Simulation summary

Crystal & Symmetry & Case & Method & Remark & Result & lab value \\
\hline
tetragonal SnScSr(100) surface & P4/nmm, no. 129 & 9.5 Å film & DFT-LDA & - & DOS near E$_{F}$ (about ±0.2 eV) 1.412 states/eV per atom & - \\
rhombohedral Ni$_{2}$Se$_{3}$(10$\bar{1}$1) surface & R$\bar{3}$c, no. 167 & 10.0 Å film & r²SCAN+rVV10 & - & surface energy per unit area 0.8 J m-2 & - \\
niobium gallium carbide MAX phase(11$\bar{2}$0) surface & P6$_{3}$/mmc, no. 194 & 4.7 Å film & DFT (PBEsol) & - & surface energy per unit area 2.7 J m-2 & - \\
Mg6ZrO8 & Fm-3m & P substituting for O (5-fold site), 1 in 32 & DD-r²SCANH & - & computed gap between the highest occupied and lowest unoccupied levels 3.491 eV; total magnetization of the cell 1 Bohr magnetons; largest on-site spin moment 0.542 Bohr magnetons & - \\
PdNi4 & C2/m & (100) surface, 7.2 Å film & DFT (r2SCAN) & - & DOS near E$_{F}$ (about ±0.2 eV) 0.977 states/eV per atom; electron spin polarization in an energy window around E$_{F}$ -72.01 %; largest on-site spin moment 0.874 Bohr magnetons & - \\
tetragonal germanium disulfide (GeS$_{2}$) & I$\bar{4}$2d, no. 122 & Li replacing Ge (Li$_{Ge}$), 1 in 10 & hybrid DFT (HSE06) & - & computed widest band gap in the vicinity of the Fermi level 2.415 eV; computed gap between the highest occupied and lowest unoccupied levels 0.000 eV; total magnetization of the cell 3 Bohr magnetons; largest on-site spin moment 0.385 Bohr magnetons & undoped GeS2 (amorphous, glass): optical gap = 3.2 eV (approximate) \\
monoclinic Ge$_{5}$Si & C2, no. 5 & neutral vacancy on the Si sublattice (V$_{Si}$), 48-atom cell & AM05 & - & computed gap between the highest occupied and lowest unoccupied levels 0.164 eV & - \\
Hf4BiAsP2 & P-6m2 & - & hybrid DFT (HSE06) & - & DOS near E$_{F}$ (about ±0.2 eV) 0.183 states/eV per atom & - \\
tetragonal Zr$_{2}$AsN(110) surface & P4/mmm, no. 123 & 5.0 Å film & PET-OMat-S (machine-learned potential) & - & surface energy per unit area -0.1 J m-2 & - \\
tetragonal Pd$_{3}$Co(100) surface & I4/mmm, no. 139 & 7.6 Å film & hybrid DFT (HSE06) & - & net magnetization 0.8 μ_B/atom & - \\
BaSe2S & P-421m & - & PBEsol+D3(BJ) & - & m$_{e}$* 0.44 m_0 & - \\
In5Sb2PS3 & Pmm2 & - & DFT (PBEsol) & - & median energy of optical transitions 3.530 eV; In$_{5}$Sb$_{3}$S$_{3}$–In$_{5}$P$_{3}$S$_{3}$ mixing energy (Pmm2 endmembers as reference) 16.47 meV per atom & - \\
monoclinic Hg$_{4}$TeSO$_{8}$ & P2, no. 3 & - & rev-vdW-DF2 & - & hole conductivity effective mass (directional harmonic mean) 0.570 m_0; Hg$_{2}$SO$_{4}$–Hg$_{2}$TeO$_{4}$ mixing energy (P2/c endmembers as reference) 7.078 meV per atom & - \\
tetragonal tungsten digermanide (WGe$_{2}$) & I4/mmm, no. 139 & - & DFT (r2SCAN) & - & lattice constant a 3.323 Å; c-axis lattice parameter 8.181 Å & a = 3.32, c = 8.192 Å (powder, diffraction) \\
monoclinic Al$_{2}$GaYN$_{4}$ & Pm, no. 6 & neutral vacancy on the N sublattice (V$_{N}$) (next to 3 Al), 32-atom cell & hybrid DFT (HSE06) & doubtful: the result may have an error that comes from the set-up or the analysis & mean outward NN displacement Δr around the defect 0.152 Å & - \\
tetragonal Al$_{4}$Ni$_{5}$Sc & P4/mmm, no. 123 & - & DFT (r2SCAN) & - & DOS near E$_{F}$ (about ±0.2 eV) 0.481 states/eV per atom & - \\